Simulation summary

DFT (PBEsol) run on rhombohedral La2CoSn in R3m finished: cell volume per atom = 24 Å³ per atom
PET-OMAD-S (machine-learned potential) run on orthorhombic ordered Ga0.5Al0.5As0.5Sb0.5 in Pmm2, -1.5% biaxial strain in the (001) plane finished: cell volume per atom = 25 Å³ per atom
MS-B86bl run on InSeS in P21/c finished: conduction-band effective mass = 0.50 mₑ
r²SCAN+D3(BJ) run on Bi3InSe3Te3 in R3m finished: cell volume per atom = 31 Å³ per atom
hybrid DFT (HSE06) run on WC-type NbN in P-6m2, -3% uniaxial strain along [11-20], other dimensions held (remark: without LO-TO splitting) finished: maximum zone-center phonon frequency (no LO-TO splitting) = 589 cm-1
DFT (PBEsol) run on tetragonal AgHf2Ti in P4/mmm finished: C13 = 108.2 GPa, C33 = 158.8 GPa, C44 = 76.72 GPa, Poisson's ratio (Hill) = 0.318, longitudinal sound velocity vl (polycrystalline) = 4.097 km s⁻¹, transverse sound velocity vt of the polycrystalline aggregate = 2.117 km s⁻¹
RPA@r²SCAN run on rhombohedral HfSeH2 in R-3m finished: E_f = -0.8 eV/atom
DFT (PBEsol) run on tetragonal TaRu3AlZn in I4/mmm finished: calculated Eg = 0.0 eV
PET-OMat-S (machine-learned potential) run on MoHf2C3 in P3m1 finished: bulk elastic modulus = 172 GPa
AM05 run on hexagonal cobalt cyanamide in P63/mmc finished: E_f = 0.3 eV/atom
PET-MAD-S 1.6 (machine-learned potential) run on BaLa2ZnSe5 in I4/mcm finished: cell volume per atom = 27 Å³ per atom
LDA (VWN) run on tetragonal WFe2Ni in P4/mmm, at 2.5 GPa finished: average DOS within approximately ±0.2 eV of the Fermi level = 0.928 states/eV per atom, ⟨vF⟩ = 2.470 10⁵ m/s, DOS spin polarization near EF = -22.45 %, max. atomic spin moment ms = 0.917 μ_B
MACE-MPA-0 (machine-learned potential) run on Ca2Al3InO8 in Pm finished: E_f = -2.9 eV/atom
hybrid DFT (HSE06) run on monoclinic Sn3SeTeS in C2 (remark: doubtful: the cells may differ in a second way, such as a distortion that only some of them made, so their differences needn't come from the stated change) finished: cell volume per atom = 28 Å³ per atom
DFT (r2SCAN) run on BaTa2As2O11 in R-3m, +1.2% biaxial strain in the (11-20) plane finished: frequency of the lowest Γ-point optical mode (negative values denote imaginary frequencies) = -71.62 cm-1, average high-frequency dielectric constant = 3.569, zero-frequency electronic refractive index (directional average) = 1.889
TM run on MgSn2S3 in P-3m1 finished: E_f = -0.8 eV/atom
DFT (r2SCAN) run on tetragonal Ga3PAs2 in I-4m2, +2.4% biaxial strain in the (001) plane finished: E_strain = 9.658 meV per atom, mean in-plane stress (negative in compression) = 2.939 GPa
DFT (PBEsol) run on rhombohedral BaTiO3 in R3m, at 5 GPa finished: cell volume per atom = 12 Å³ per atom [measured: BaTiO3 (R3m) at ambient pressure: volume = 12.83 Å³/atom (diffraction)]
DFT (PBEsol) run on cubic Ir7Cu in Fm-3m, on the lattice of Pt7Cu finished: λ = 0.769, average distance an electron travels between collisions at 300 K = 2.970 nm
DFT (PBEsol) run on Ga2SiS in I-42d, +2% uniaxial strain along [100] finished: cell volume per atom = 21 Å³ per atom
DFT (PBEsol) run on cubic TaCo2Al in Fm-3m, -2.25% biaxial strain in the (001) plane, other dimensions held finished: net magnetic moment μ = 0.5 μB per atom [measured: unstrained TaCo2Al (L2_1, Fm-3m): saturation moment per atom = 0.375 μB]
GFN1-xTB (tight binding) run on SiGe9 in I-4m2, +0.8% uniaxial strain along [110] finished: E_strain = 0.336 meV per atom, σ (uniaxial, tension positive) = 0.576 GPa
MACE-MPA-0+D3(BJ) (machine-learned potential) run on tetragonal yttrium orthotantalate in P4/nbm finished: E_f = -3.5 eV/atom [measured: YTaO4 (M' monoclinic, P2/c): formation enthalpy = -2067 kJ/mol, or -3.571 eV/atom (powder, 298 K, oxide melt solution calorimetry with literature oxide enthalpies)]
SevenNet-l3i5 (machine-learned potential) run on orthorhombic RbSr2TaO5 in Immm finished: bulk elastic modulus = 95 GPa
DFT (LDA) run on trigonal HfZrVN3 in P3m1 (remark: not the ground state; doubtful: it includes the strain energy of another functional's geometry) finished: E_f = -1.9 eV/atom
CHGNet 0.3.0 (machine-learned potential) run on rhombohedral PtNi in R-3m finished: frequency of the lowest Γ-point optical mode (negative values denote imaginary frequencies) = -35.66 cm-1
AM05 run on monoclinic Mg2ZnC3N6 in C2/m finished: calculated Eg = 2.9 eV
DFT (r2SCAN) run on Au2HgSiS3Se in Cm finished: mean Au-site bond distance (CN = 4) = 2.688 Å
hybrid DFT (HSE06) run on Ba3AlO5 in I4/mcm finished: E_f = -2.6 eV/atom
vdW-DF-cx run on TiZn3 in P63/mmc, on the lattice of ZrZn3 finished: average DOS within approximately ±0.2 eV of the Fermi level = 0.603 states/eV per atom
DFT (PBEsol) run on Ga3AlSb2As2 in Fmm2 finished: cell volume per atom = 26 Å³ per atom
DFT (r2SCAN) run on Cu3NbS2Te2 in Cmm2 finished: cell volume per atom = 23 Å³ per atom